Simulation summary

SnSi5Ge6 [Cm], +1% uniaxial strain along [010] by MACE-MPA-0 (machine-learned potential) → energy relative to the unstrained cell 0.646 meV/atom, uniaxial stress, positive in tension 0.911 GPa
magnesium sulphide [P63mc], [1-100] axis strained uniaxially by -1% by PBEsol+D3 → volume 22.5 Å³/atom [measured: unstrained MgS (Fm-3m): volume 17.61 Å³/atom (diffraction)]